Simulation summary

DFT (PBE) gives tetranickel nitride (Ni4N) [P-43m] (-1% biaxial strain in the (001) plane) a volume of 10.8 A^3/atom.
AM05 predicts that Rh5B4 [P63/mmc] (at 4 GPa) has a near-Fermi-level density of states (DOS, window half-width ≈ 0.4 eV) of 0.323 states/eV per atom.
rev-vdW-DF2 predicts that CuSnS2 [P4mm] has a volume of 20.2 A^3/atom.
DFT (PBEsol) predicts that anatase HfO2 [I41/amd] has a computed energy band gap of 4.33 eV. When HfO2 (phase not stated) is measured, the band gap is 5.5 eV.
DFT (PBEsol) gives Y3GaN4 [P3m1] a volume of 16.0 A^3/atom.
DFT (PBEsol) gives scandium copper indium oxide (ScCu2InO4) [C2/m] (+2% biaxial strain in the (010) plane) an electron effective mass of 0.49 m_0.
SevenNet-0 (machine-learned potential) gives strontium plumbate (SrPbO3) [Imma] a Debye temperature from elastic constants of 319.4 K.
DFT (PBE) gives lead hafnium zirconium oxide (Pb2HfZrO6) [Fm-3m] a computed direct gap Eg,dir of 2.416 eV.
DFT (PBEsol) gives Ge9Si [R3m] (-1.5% biaxial strain in the (0001) plane) a strain energy per atom of 5.913 meV atom⁻¹ and an average in-plane stress (σxx + σyy)/2 (tensile > 0) of -2.752 GPa.
DFT (PBE) gives titanium nickel silicide (TiNiSi) [F-43m] (on the lattice of VNiSi) a net spin moment of 0.00 μB per atom.
GW (G₀W₀@PBE) gives ordered AlP0.75As0.25 [Amm2] a computed energy band gap of 2.07 eV.
DFT (PBEsol) gives the Hf-Ni-Cu compound Hf2NiCu [Amm2] (+1.6% biaxial strain in the (010) plane) a volume of 16.3 A^3/atom.
RPBE gives Ti2N2O [Cmc21] (remark: doubtful) an orientationally averaged effective hole mass (harmonic average) of 1.859 m_0.
PET-OMat-S (machine-learned potential) predicts that barium hafnium aluminum carbide (Ba3Hf3Al2C2) [P-4m2] has a volume of 25.4 A^3/atom.
DFT (PBE) gives wurtzite gallium arsenide (at 0.5 GPa) a cell length a of 4.056 Å, a c of 6.681 Å, a mass density of 5.048 g cm⁻³, an average nearest-neighbour interatomic distance of 2.488 Å, a minimum distance from Ga to its nearest neighbors of 2.488 Å and a longest Ga–neighbour distance in the first coordination sphere of 2.499 Å. In the lab, GaAs (P63mc) at ambient pressure shows a = 3.989, c = 6.564 Å (powder). In the lab, GaAs (cubic, F-43m) at ambient pressure shows a density of 5.32 g/cm³ (298 K).
DFT (PBE) gives Cu2PbNP [P4/mmm] (at 4 GPa) a volume change of -4.616 %.
PBE0@PBE gives lanthanum yttrium aluminum oxide (La2YAl3O9) [Cmmm] a computed energy band gap of 5.70 eV.
DFT (PBE) gives gadolinium zinc carbide (Gd3ZnC) [Pm-3m] a volume of 24.1 A^3/atom.
RPBE predicts that RuCoNiSi6 [I4mm] (remark: doubtful: it includes the strain energy of another functional's geometry) has an E_f of -0.30 eV per atom.
DFT (PBE) gives vacancy-ordered double perovskite cesium hexabromostannate (on the lattice of Cs2SnCl6) a lowest optical phonon frequency at Γ (imaginary shown as negative) of 35.89 cm⁻¹.
vdW-DF-C09 predicts that CuBiBr2I2 [P2/m] (at 4.5 GPa) has a computed direct gap Eg,dir of 0.545 eV.
DFT (PBEsol) predicts that the Ru-Ir-Co compound Ru3Ir2Co [C2/m] has a volume of 13.1 A^3/atom.
PBE+D2 gives Co2PI [P-6m2] (on the lattice of Mn2PI) a net spin moment of 0.32 μB per atom.
DFT-LDA gives InAlNSb [R3m] (at 4 GPa) a near-Fermi-level density of states (DOS, window half-width ≈ 0.2 eV) of 0.213 states/eV per atom.
DFT (PBE) gives fcc cadmium a near-Fermi-level density of states (DOS, window half-width ≈ 0.2 eV) of 0.393 states/eV per atom.
DFT (PBEsol) predicts that ordered In1.5Ga0.5O3 [R3] (remark: doubtful) has an orientationally averaged effective hole mass (harmonic average) of 1.661 m_0.
MACE-MPA-0+D3(BJ) (machine-learned potential) predicts that Mo2SSe2Te [P3m1] has a lowest optical phonon frequency at Γ (imaginary shown as negative) of 17.93 cm⁻¹.
GFN1-xTB (tight binding) gives zirconium diselenide (ZrSe2) [P-3m1] (-1.5% uniaxial strain along [11-20]) (remark: doubtful: it relaxed to a cell whose proportions differ from the given one's by over 8%) a volume of 24.3 A^3/atom.
MACE-MPA-0 (machine-learned potential) predicts that Al4PN3 [Cm] (remark: without LO-TO splitting) has a highest Γ-point phonon frequency of 639 cm⁻¹.
DFT (PBEsol) gives ordered LiCl0.8Br0.2 [I4/mmm] (at 12 GPa) a lowest optical phonon frequency at Γ (imaginary shown as negative) of 75.54 cm⁻¹.
DFT (PBE) gives manganese bismuth chloride (Mn2BiCl) [P3m1] a computed direct gap Eg,dir of 0.302 eV.
DFT (PBE) gives indium gallium aluminum phosphide (InGaAl2P4) [P-42m] (-1.2% uniaxial strain along [001]) a cell length a of 5.644 Å, a c of 5.533 Å, a mass density of 3.415 g cm⁻³, an average nearest-neighbour interatomic distance of 2.411 Å, a minimum distance from In to its nearest neighbors of 2.534 Å and a longest In–neighbour distance in the first coordination sphere of 2.534 Å.